First-principles data

DFT-PBE run on Pd3Nb2Se8 (Pbam), at 6 GPa finished: computed lowest direct band-gap energy E_dir = 0.290 eV
HSE06@PBE run on Li3NaH4 (Pmmm, orthorhombic), (100) plane strained biaxially by +0.75% finished: computed lowest direct band-gap energy E_dir = 4.512 eV
rev-vdW-DF2 run on SbB2N3 (P-3m1, trigonal) finished: cell volume per atom = 12.2 Å3/atom
PW91 run on WS2, 2D form, biaxially strained in plane by +1% finished: computed E_g = 1.60 eV
DFT-r2SCAN run on HfZrPbBaO6 (P4mm, tetragonal), under an applied pressure of 5 GPa (remark: doubtful) finished: harmonic average of the effective mass of holes over crystal directions = 1.690 m_e
PET-OMat-S (machine-learned potential) run on In4AlN3P2 (R3m) finished: lowest zone-center optical phonon frequency (negative if imaginary) = 39.91 cm⁻¹
DFT-PBEsol run on GaCu2ScO4 (P-3m1, trigonal), uniaxial strain ∥ [0001]: -1.6% finished: average lateral strain = 0.621 %
DFT-r2SCAN run on Al2GaInAsSb3 (Pm, monoclinic) finished: cell volume per atom = 28.9 Å3/atom
DFT-PBEsol run on AlLaO3 (I4/mcm, tetragonal), under an applied pressure of 2 GPa finished: cell volume per atom = 10.7 Å3/atom [lab value: AlLaO3 (Pm-3m) at ambient pressure: volume = 11.11 Å³/atom (diffraction)]
GFN1-xTB (tight binding) run on CuPt-ordered GaInP2, (0001) plane strained biaxially by +3% finished: strain energy per atom = 17.42 meV/atom, mean in-plane stress σ_∥ (positive = tensile) = 3.699 GPa
DFT-PBEsol run on GeSi11 (Pmm2, orthorhombic) (remark: doubtful) finished: m_e* = 0.26 m_e
DFT-PBEsol run on SnZrSr2O6 (I4/m, tetragonal), (001) plane strained biaxially by +1.5% finished: computed lowest direct band-gap energy E_dir = 4.033 eV
EAM (force field) run on Pd2Co2Fe3 (R3m, rhombohedral), uniaxial strain ∥ [0001]: -1.2% finished: cell volume per atom = 12.5 Å3/atom
PET-OMat-S+D3(BJ) (machine-learned potential) run on 1T-HfS2 (P-3m1, trigonal), uniaxial strain ∥ [11-20]: +2% finished: cell volume per atom = 21.8 Å3/atom
DFT (LDA) run on MnPbCl6 (Pmma, orthorhombic) finished: net magnetization = 0.47 μB per atom
DFT (LDA) run on hcp Ag, uniaxial strain ∥ [0001]: -1% finished: cell volume per atom = 16.3 Å3/atom [lab value: unstrained Ag (P63/mmc): volume = 17.81 Å³/atom (diffraction)]
PBE+U run on Mn2Li2Ge2O7 (Ama2, orthorhombic) finished: largest atomic spin magnetic moment = 4.570 μB
DFT-r2SCAN run on Ga5InN6 (Cm, monoclinic), lattice fixed to that of InAl5N6 finished: average nearest-neighbour interatomic distance = 1.911 Å, ⟨d⟩ from the Ga site to its 4 NNs = 1.914 Å
DFT-PBEsol run on Sn7Si9 (R3m, rhombohedral), (0001) plane strained biaxially by -4.5% finished: cell parameter a = 3.992 Å, lattice parameter c = 84.81 Å, D_calc = 4.612 g/cm³, average nearest-neighbour interatomic distance = 2.452 Å, minimum first-shell distance around Sn = 2.513 Å, longest Sn bond length in the first coordination shell = 2.805 Å
DFT-PBEsol run on In3GaAl2Sb6 (P-4m2), +1% biaxial strain in the (001) plane finished: strain energy per atom = 1.301 meV/atom, mean in-plane stress σ_∥ (positive = tensile) = 0.662 GPa
DFT-PBE run on Sc4InGaN6 (C2/m), -1.5% biaxial strain in the (001) plane finished: cell parameter a = 16.18 Å, b-axis length = 3.162 Å, lattice parameter c = 5.613 Å, D_calc = 5.478 g/cm³, average nearest-neighbour interatomic distance = 2.195 Å, minimum first-shell distance around N = 2.167 Å
DFT-r2SCAN run on Zr2NbWC4 (C2/m), +2.4% uniaxial strain along [100], other dimensions held finished: average nearest-neighbour interatomic distance = 2.256 Å, minimum first-shell distance around Zr = 2.328 Å, longest Zr bond length in the first coordination shell = 2.355 Å
SevenNet-l3i5 (machine-learned potential) run on Heusler AlFe2V, (110) plane strained biaxially by +1% finished: cell volume per atom = 11.7 Å3/atom
PET-OMat-S (machine-learned potential) run on CoFe6Mn (P4/mmm, tetragonal), P4/mmm atomic arrangement with 0% mixed pairs finished: cell volume per atom = 11.3 Å3/atom
DFT-PBE run on AlGaSb2 (P3m1, trigonal) finished: cell volume per atom = 30.1 Å3/atom
PW91 run on Pt4SiGe3 (Pm, monoclinic), (010) plane strained biaxially by -0.5% finished: computed E_g = 0.00 eV
PBE+U run on Sn3Cr5Li4O16 (Cm, monoclinic) finished: cell volume per atom = 11.0 Å3/atom
PBE+D3(BJ) run on V2SSeTe2 (P3m1, trigonal), lattice fixed to that of Mo2SSeTe2 finished: average nearest-neighbour interatomic distance = 2.549 Å, ⟨d⟩ from the V site to its 6 NNs = 2.561 Å
HSE06@PBE run on Bi2ZnTe4, 2D form, biaxially strained in plane by +2.4% finished: computed E_g = 0.97 eV
PBE+D3(BJ) run on CuPbK2Cl6 (Fm-3m, cubic), under an applied pressure of 0.5 GPa (remark: doubtful) finished: N(E) within ~0.2 eV of E_F = 0.177 states/eV per atom
DFT-PBEsol run on ScInAl2O6 (P-3m1) finished: lowest zone-center optical phonon frequency (negative if imaginary) = 109.5 cm⁻¹, mean electronic dielectric constant ε_∞ = 4.027
DFT-PBE run on w-BN (P6_3mc, hexagonal), uniaxial strain ∥ [0001]: -1% finished: mean electronic dielectric constant ε_∞ = 4.530 [lab value: unstrained BN (zincblende, F-43m): electronic permittivity = 4.5]